Simulation summary

At the r2SCAN+SOC level, Zr₃Cu₂ intermetallic in I4/mmm (pressure: 4 GPa) shows an average volume per atom of 18 Å³/atom.
According to HSE, GaAl3N2Bi2 in Cmm2 has a lowest Γ-point phonon frequency excluding acoustic modes (imaginary reported as negative) of -80.83 1/cm.
According to MGGAC, Co₂PdSn₄ intermetallic in R3̄m has a density of states N(E) averaged over approximately E_F ± 0.2 eV of 0.557 states/eV per atom.
As measured, In0.5Ga0.5N (alloy, wurtzite, P63mc) has a band gap of 1.75 eV (film, 295 K, optical absorption). According to HSE, InGaN2 in R3m has a computed band gap of 1.2 eV.